Sr2ZnCoO4 [P3121]
functional: DFT-HSE06
calculated least direct gap: 2.89 eV
density: 4.95 g/cm³

hafnium tin niobium oxide (Hf₂Sn₄Nb₂O₁₃) [C2]
functional: DFT-HSE06
calculated least direct gap: 2.82 eV

N₂S₃Cl₂ [P2₁], no spin
functional: r²SCAN+rVV10
calculated least direct gap: 1.97 eV

K2CaCdSb2 [Pmc21]
functional: DFT-HSE06
calculated least direct gap: 1.02 eV

lithium silver fluoride (LiAg₂F₆) [C2/c]
functional: DFT-HSE06
calculated least direct gap: 2.00 eV

lithium nickel oxide (LiNiO₂) [I4₁/a]
functional: DFT-HSE06
calculated least direct gap: 2.68 eV
density: 4.89 g/cm³
energy above competing phases: -11 meV/atom
measured: LiNiO2 (R-3m): band gap 0.4 eV (powder); LiNiO2 (layered, R-3m): density 4.7 g/cm³

silver aluminum titanium oxide (AgAlTi₂O₆) [Immm]
functional: DFT-r2SCAN
calculated least direct gap: 2.62 eV

Ni₂MnGeO₆ [R3̄]
functional: r²SCAN+U
calculated least direct gap: 2.36 eV

As₂O₅ [C2/c]
functional: DFT-HSE06
calculated least direct gap: 4.07 eV

zinc iron chromium oxide (ZnFeCrO₄) [Imma]
functional: r²SCAN+U
calculated least direct gap: 1.60 eV

LiBe₂BO₄ [Pmn2₁]
functional: DFT-HSE06
calculated least direct gap: 9.86 eV

sulvanite-type Cu₃TaSe₄
functional: DFT-HSE06
calculated least direct gap: 2.99 eV
calculated band gap with spin-orbit coupling: 2.39 eV
measured: band gap 2.43 eV (powder, optical absorption)

NaCrP₂S₆ [Fdd2]
functional: DFT-HSE06
calculated least direct gap: 3.10 eV

silver bismuth gallium oxide (AgBi₂GaO₅) [Pc]
functional: r²SCAN+rVV10
calculated least direct gap: 2.46 eV

Na₁₅Sn₄ReO₁₈F₂ [P1̄]
functional: DFT-HSE06
calculated least direct gap: 3.90 eV
calculated band gap with spin-orbit coupling: 3.76 eV

rock-salt SrTe [Fm-3m]
functional: r²SCAN+rVV10
calculated least direct gap: 2.84 eV
measured: smallest direct gap 3.6 eV (optical spectroscopy)

Si₃PCl [P2₁/m]
functional: DFT-HSE06
calculated least direct gap: 1.84 eV

cesium magnesium germanide (Cs₂MgGe₄) [F4̄3m]
functional: DFT-HSE06
calculated least direct gap: 1.72 eV

lanthanum gallium oxide (LaGa₃O₆) [R3]
functional: DFT-r2SCAN
calculated least direct gap: 3.42 eV

barium manganese tantalum oxide (Ba₂MnTaO₆) [I4/mmm]
functional: r²SCAN+U
calculated least direct gap: 0.87 eV

MgGeP2 [I-42d]
functional: DFT-HSE06
calculated least direct gap: 2.07 eV
measured: MgGeP2 (sphalerite, F-43m): band gap 2.0 eV

Al₄SiO₈ [P2₁/c]
functional: DFT-HSE06
calculated least direct gap: 7.52 eV
density: 4.08 g/cm³
energy above competing phases: 102 meV/atom
measured: Al4SiO8 (mullite): density 3.08 g/cm³ (white fused mullite, 77.7% Al2O3); Al4SiO8 (mullite, Pbam): band gap 7.7 eV (single crystal, 2:1-mullite)

orthorhombic-I ZrO2 [Pbca]
functional: DFT-HSE06
calculated least direct gap: 5.52 eV
calculated band gap with spin-orbit coupling: 5.38 eV
measured: ZrO2 (monoclinic, P21/c): smallest direct gap 5.3 eV (electron energy loss spectroscopy); ZrO2 (phase not stated): band gap 5.8 eV (gate oxide)

Li₅Cd₄Al₂VS₁₂ [C2]
functional: DFT-HSE06
calculated least direct gap: 1.97 eV